Simulation summary

* InPtSc (space group P6̄2m): r²SCAN V/N 19.4 Å3/atom
* CdCa₄O₅ (space group I4/m): an optimally tuned hybrid (PBE-based) tuned fraction of short-range exact exchange 26.2 %, quadratic spread of the Wannier function used to tune the functional 1.16 Å²
* La2CrH6 (space group Fm-3m): r²SCAN magnetic moment 0.00 μB per atom
* RhOsMoV (space group P2/m): r²SCAN V/N 14.1 Å3/atom
* AlB (space group R-3m): r²SCAN formation energy from the elements -0.01 eV atom⁻¹
* LaNBr (space group C2/m): HSE06 theoretical direct gap Eg^dir 1.33 eV
* Gd₄K₆O₉ (space group C2/m): r²SCAN V/N 17.4 Å3/atom
* BaSiN2 (space group Cmce): HSE06 theoretical direct gap Eg^dir 4.30 eV [experimental value: band gap = 4.1 eV (powder, diffuse reflectance)]